Computed values

Task: estimate the DFT (PBEsol) result for InAl3AsPSb2 [Cm].
Answer: electron effective mass 0.28 m_e

Task: estimate the PBE+D3(BJ) result for Li2Al2SiGe3O12 [P1].
Answer: electron effective mass 0.44 m_e

Task: estimate the DFT-LDA result for Cu4Br3Cl [P-43m].
Answer: electron effective mass 0.19 m_e

Task: estimate the r2SCAN+rVV10 result for HfZrS4 [P21/m] (remark: doubtful).
Answer: electron effective mass 0.62 m_e

Q: What does rev-vdW-DF2 give for Sn2SSe [Amm2]?
A: The electron effective mass is 0.19 m_e.

Q: What does r2SCAN+D3(BJ) give for CdGa2S4 [Ama2]?
A: The electron effective mass is 0.25 m_e.
Experimentally, CdGa2S4 (I-4) has an electron mass of 0.21 m_e (single crystal, along c, 10 K, analysis of measured exciton spectra).

Q: What does DFT (PBEsol) give for Mn2BiSbSe4I2 [Cm]?
A: The electron effective mass is 0.95 m_e.

Q: What does DFT (PBE) give for HfZrVTiO8 [Pm] (remark: doubtful: the gap is so narrow that the bands may be inverted)?
A: The electron effective mass is 1.37 m_e.

Q: What does r2SCAN meta-GGA give for In2GaAlO6 [Cm]?
A: The electron effective mass is 0.25 m_e.

Task: estimate the RPBE result for BeCdSn2P4 [I-4].
Answer: electron effective mass 0.10 m_e

Q: What does DFT-LDA give for BaSrTiSnO6 [Pmmm] (remark: doubtful)?
A: The electron effective mass is 1.64 m_e.

Q: What does DFT (PBEsol) give for B6P4SbAs [C222]?
A: The electron effective mass is 0.34 m_e.